Q: What does r2SCAN meta-GGA give for tetragonal B₄CrMoNb₄ (P4/m, no. 83) (keeping the Nb₄CrCuB₄ lattice)?
A: The C33 is 528.1 GPa, the C44 is 234.1 GPa, the Poisson's ratio ν_H in the Hill approximation is 0.218, the longitudinal sound speed in the polycrystalline material is 8.535 km/s, the isotropic aggregate V_S is 5.126 km/s and the Debye temperature derived from elastic moduli is 749.3 K.

Q: What does r2SCAN meta-GGA give for orthorhombic B₂Ir (Pmmn, no. 59) (under 10 GPa)?
A: The reflectance R at λ = 589 nm is 55.76 %, the optical constant n at 589 nm is 2.462, the extinction coefficient at 589 nm is 3.205, the optical constant n at 193 nm is 2.244 and the extinction coefficient at 193 nm is 1.697.

Task: estimate the HSE06+BSE result for ilmenite-type CaO₃Sn.
Answer: reflectance R at λ = 589 nm 11.43 % and optical constant n at 589 nm 2.022

Measurements on unstrained HfO2 (monoclinic, P21/c) find a smallest direct gap of 5.61 eV (powder, 300 K, diffuse reflectance).
Task: estimate the mTASK result for tetragonal HfO₂ (sheared by +4.5% between the [001] and [110] axes).
Answer: computed minimum direct energy gap 6.392 eV

Task: estimate the r2SCAN+rVV10 result for Ta2MoS4Se2 (P-6m2) (-1.5% biaxial strain in the (0001) plane).
Answer: cell parameter a 3.271 Å, lattice constant c 19.41 Å, volumetric mass density 6.868 g/cm³, mean NN distance 2.479 Å, shortest S–neighbor distance in the first coordination shell 2.456 Å and longest S bond length in the first coordination shell 2.458 Å

Task: estimate the MACE-MPA-0 (machine-learned potential) result for tetragonal Ag₂PdY₃ (P4/mmm, no. 123).
Answer: lowest zone-center optical phonon frequency (negative if imaginary) 55.55 cm^-1

Q: What does WC give for tetragonal OSbYZn (P4/nmm, no. 129)?
A: The computed band gap is 0.26 eV.

Task: estimate the HSE06 hybrid DFT result for trigonal CGeSi₄ (P3m1, no. 156).
Answer: near-Fermi-level density of states (DOS, window half-width ≈ 0.4 eV) 0.175 states/eV per atom

Q: What does DFT (PBEsol) give for cubic Mg₆O₈Ti (Fm3̄m, no. 225) (uniaxial [001] strain of +2%)?
A: The lowest zone-center optical phonon frequency (negative if imaginary) is 176.1 cm^-1.

Task: estimate the SevenNet-l3i5 (machine-learned potential) result for rhombohedral F₆SbTl₃ (R3, no. 146).
Answer: C11 27.96 GPa, C12 28.43 GPa, C13 9.27 GPa, C33 10.25 GPa and C44 4.34 GPa

Q: What does r2SCAN meta-GGA give for tetragonal AlGe₂Ni₃ (P4/mmm, no. 123) (under 2.5 GPa)?
A: The atomic volume is 12.0 Å^3/atom.

Q: What does r2SCAN meta-GGA give for rhombohedral CoGe₂NiSi₂ (R3m, no. 160) (under 5 GPa)?
A: The atomic volume is 13.3 Å^3/atom.

Task: estimate the DFT-LDA result for FeCo2Ga (P4/mmm).
Answer: near-Fermi-level density of states (DOS, window half-width ≈ 0.2 eV) 0.546 states/eV per atom, average band velocity magnitude at E_F 3.292 10⁵ m/s, spin polarisation of the electronic states near the Fermi level 3.26 %, largest single-site spin moment (m_max) 2.591 Bohr magnetons, magnetocrystalline anisotropy energy (positive for an easy axis) -0.061 meV per atom and uniaxial magnetocrystalline anisotropy constant K_u (positive for easy axis) -0.892 MJ/m³

Task: estimate the MACE-MPA-0 (machine-learned potential) result for orthorhombic Hf₃InO (Cmcm, no. 63).
Answer: atomic volume 17.6 Å^3/atom

Q: What does r2SCAN meta-GGA give for tetragonal Li₄MnTe₄ (I4̄2m, no. 121)?
A: The formation enthalpy is -0.76 eV atom⁻¹.

Q: What does DFT (PBEsol) give for monoclinic Ag₃CoNi₂Sn₆ (Pm, no. 6)?
A: The d_avg (Sn site to first-shell neighbours) is 3.028 Å.

Q: What does rVV10 give for triclinic C₁₂H₁₀Br₂CdN₂O₄ (P1̄, no. 2) (remark: doubtful)?
A: The hole effective mass (harmonic mean over directions) is 1.324 mₑ.

Task: estimate the vdW-DF-cx result for tetragonal Bi₂NbSi₂Zr (P4mm, no. 99) (uniaxial [001] strain of -1.2%) (remark: doubtful).
Answer: near-Fermi-level density of states (DOS, window half-width ≈ 0.2 eV) 0.320 states/eV per atom

Q: What does r2SCAN meta-GGA give for CuTiO3 (Pnma)?
A: The threshold energy for strong absorption (10 per micrometer) is 1.591 eV, the reflectance R at λ = 589 nm is 22.26 %, the optical constant n at 589 nm is 2.711, the extinction coefficient at 589 nm is 0.420, the optical constant n at 193 nm is 2.031 and the extinction coefficient at 193 nm is 1.232.

Task: estimate the r2SCAN meta-GGA result for wurtz-stannite AgCd₂GaS₄.
Answer: hole effective mass (harmonic mean over directions) 0.520 mₑ

Task: estimate the r2SCAN meta-GGA result for orthorhombic C₁₀H₆N₄O₄ (Fmmm, no. 69) (remark: doubtful).
Answer: average electron effective mass 1.49 mₑ

Task: estimate the PBEsol+SOC result for FeCo7 (Fm-3m).
Answer: magnetic moment per atom 1.73 μB per atom

Q: What does r2SCAN meta-GGA give for hexagonal Ba₃C₃N₃Rh (P6₃/m, no. 176) (under 8 GPa)?
A: The average electron effective mass is 0.72 mₑ.

Q: What does HSE06+D3 give for C3H9ClGe (P21/m)?
A: The volumetric mass density is 1.589 g/cm³, the mean NN distance is 1.230 Å, the cell parameter a is 6.267 Å, the unit-cell parameter b is 7.694 Å, the lattice constant c is 6.642 Å and the conventional unit cell angle β is 91.05 degrees.